* AlLa2O6Ru [I4/m]: LDA magnetic moment 0.1 μB/atom
* CoNi2Pd [C2/m], ε_[100] = +1%, uniaxial: PBE magnetic moment 0.9 μB/atom
* colquiriite-type LiCaVF6 [P-31c]: PBE+U magnetic moment 0.2 μB/atom
* Cd2Mn3O8 [C2/m], (010)-plane biaxial strain: -1.5%: LDA magnetic moment 0.7 μB/atom
* CuO4Zn3 [P3m1], using the CdZn3O4 cell parameters: LDA magnetic moment 0.0 μB/atom
* BiBrFe [Pmn2_1], using the FeBiI cell parameters: PBE magnetic moment 0.7 μB/atom
* AgCo [R-3m]: PBE magnetic moment 0.9 μB/atom
* ReS8Ti2W [P-6m2]: r2SCAN magnetic moment 0.1 μB/atom
* Cr2Cs2O5Rb2 [C2/c]: PBE+U magnetic moment 0.0 μB/atom
* I6O18Rb2V [P-1]: PBE+U magnetic moment 0.0 μB/atom
* FeMnNb2 [P4/mmm], using the V2MnFe cell parameters: PBEsol magnetic moment 0.1 μB/atom
* CoCrFeNi [Pmm2]: vdW-DF-cx magnetic moment 0.6 μB/atom [measured: Fe0.25Co0.25Ni0.25Cr0.25 (alloy, Fm-3m): saturation moment per atom = 0.24 μB (5 K, SQUID magnetometry)]
* AlFeLa2O6 [P4/mmm]: PBE (remark: doubtful) magnetic moment 0.2 μB/atom
* N3NbTiV [Imm2], ε_[100] = +1.5%, uniaxial: PBE magnetic moment 0.1 μB/atom
* Cl2Fe [C2/m]: optB86b-vdW (remark: not the ground state) magnetic moment 0.0 μB/atom [measured: Cl2Fe (R-3m): saturation moment per atom = 1.467 μB (single crystal, in a saturating field, 4.2 K, saturation magnetisation above the metamagnetic transition)]
* Co2Rh [C2/m], ε_[010] = -3%, uniaxial: rSCAN magnetic moment 1.5 μB/atom
* Ge3Pd6Si3Ti [P3m1]: PBE (remark: not the ground state) magnetic moment 0.1 μB/atom
* Fe [Fm-3m]: PBE (remark: doubtful) magnetic moment 1.0 μB/atom [measured: Fe (cubic): saturation moment per atom = 2.22 μB (low temperature)]
* O4TaV [Cmmm], FM spin arrangement: PBE magnetic moment 0.3 μB/atom
* Se2V [P-3m1]: WC magnetic moment 0.0 μB/atom
* PtS2Se2V [C2/m]: PBE+D3(BJ) magnetic moment 0.2 μB/atom
* Mn2NbNiO6 [R3]: PBEsol (remark: not the ground state) magnetic moment 0.9 μB/atom
* NbO4V [Pc], (001)-plane biaxial strain: -1.6%: r2SCAN magnetic moment 0.3 μB/atom
* PbVO3 [P4mm]: SCAN magnetic moment 0.0 μB/atom